crystal; symmetry; case; functional; remark; result; experiment
KNbTe2; P63/mmc; -; DD-RSH-CAM with spin-orbit coupling; -; theoretical band gap 0.97 eV; -
Ba1 Nb1 O3(110); P23, #195; -; r2SCAN; perhaps lowered by a distortion; surface formation energy 0.84 J m⁻²; -
Be1 O3 Si1; Ibam, #72; -; DD-RSH-CAM; -; theoretical band gap 10.34 eV; -
Ce1 O16 Zr7; P-4m2, #115; -; r2SCAN; -; magnetic moment per atom 0.00 Bohr magnetons per atom; -
Ca1 Ge1 N2; R-3m, #166; -; r2SCAN+rVV10; -; "shear modulus 96 GPa; elastic modulus 245 GPa"; -
Nb6 O11 V3; C2, #5; -; r2SCAN+U; -; "largest atom-resolved magnetic moment 2.15 μ_B; saturation magnetization 0.00 T; min(E_non-FM) − EFM -164 meV per magnetic atom"; -
Mg1 S2 Zn1(11-20); P3m1, #156; -; r2SCAN; -; surface formation energy 0.54 J m⁻²; -
Sc20Zr7N26; R3m; wavelength: 555, thickness: 200; PBEsol; -; "lowest principal plasma energy 3.86 eV; Ep,mid/Ep,max of the three principal plasma energies 0.97; transparency bandwidth above the lowest plasmon energy 0.00 eV; reflectance (555 nm) 14 %; −Re(ε)/Im(ε) at a wavelength of 555 nm 0.00; CIELAB L* 44"; -
Nb8 Zr1(301); I4/mmm, #139; -; r2SCAN; -; surface formation energy 2.09 J m⁻²; -
Al17 Ga3 Mo4; C2, #5; -; PBEsol; -; mean atomic volume 15.1 Å3/atom; -
phosphorus(III) fluoride; Pa-3, #205; element: P; the Bethe-Salpeter equation for an X-ray absorption spectrum (on r2SCAN's bands); -; σ_abs at the first P K-edge XAS peak (BSE) 1.23 Mb; -
CuIn5S8 thiospinel; -; temperature: 300; HSE06; -; HSE06 lattice thermal conductivity κ_lat in the c direction at 300 K from the phonon Boltzmann equation 2.81 W m-1 K-1; -
Ag2 As4 Hg1 Se12 Tl2 Zn3; P1, #1; -; r2SCAN; -; mean atomic volume 26.6 Å3/atom; -
Cu1 Ni1 O7 V2; P21/c, #14; -; HSE06; -; theoretical band gap 3.21 eV; -
Mg2 O8 W3; P63mc, #186; -; r2SCAN; -; "crystal density 8.42 g cm⁻³; E_compound − E_competing phases 25 meV per atom; cohesive energy of the solid 6.28 eV atom⁻¹"; -
calcite-type scandium orthoborate; R-3c, #167; temperature: 300; r2SCAN; -; "largest eigenvalue of κ_lat (r2SCAN, phonon BTE, T = 300 K) 18.34 W m-1 K-1; isotope-pure κph at T = 300 K, averaged over directions (BTE, r2SCAN) 18.13 W m-1 K-1; 4ph scattering rate Γ_4ph normalised by the total rate for heat-carrying modes at 300 K (BTE with r2SCAN force constants) 4.7 %; r2SCAN BTE mean free path Λ50 at 50% thermal conductivity accumulation at 300 K 33.0 nm; lattice thermal conductivity κa at 300 K from r2SCAN BTE calculations 18.34 W m-1 K-1; BTE-calculated b-direction phonon thermal conductivity κph at 300 K in r2SCAN 18.34 W m-1 K-1"; thermal conductivity 23 W/(m K) (along c, 300 K, absolute steady-state longitudinal heat flow)
Hf1 Ni1 Ta1(112); P4/mbm, #127; spin-unpolarized; r2SCAN; -; surface formation energy 2.44 J m⁻²; -
Mn1 O4 Pd1; P2/c, #13; gap: HSE06, wavelength: 193, thickness: 500; r2SCAN+U with independent particles and HSE06's gap; -; "difference in optical absorption threshold between polarizations 0.39 eV; absorption coefficient at 193 nm 150.15 per μm; maximum theoretical power conversion efficiency (PCE) of a solar absorber layer 500 nm thick 22.2 %; ε∞ (IPA) 9.55"; -
N3 Sc3 Zr1; I-43m, #217; -; r2SCAN, from the Fermi surface; -; mean plasma energy ħω_p 1.97 eV; -
Cl4 Mg1 Pd1; P-1, #2; -; r2SCAN; -; magnetic moment per atom 0.00 Bohr magnetons per atom; -
Al1 C1 Hf1 N1; P3m1, #156; -; r2SCAN; -; "crystal density 8.01 g cm⁻³; E_compound − E_competing phases 237 meV per atom; cohesive energy of the solid 6.71 eV atom⁻¹"; -
Bi7 Sm3(013); Immm, #71; -; r2SCAN+rVV10; -; surface formation energy 0.79 J m⁻²; -
ZnIn2Te4; I-4; -; r2SCAN+rVV10; -; "shear modulus 18 GPa; elastic modulus 45 GPa"; -
CdTe2; P-421m; -; r2SCAN+rVV10; -; magnetic moment per atom 0.00 Bohr magnetons per atom; -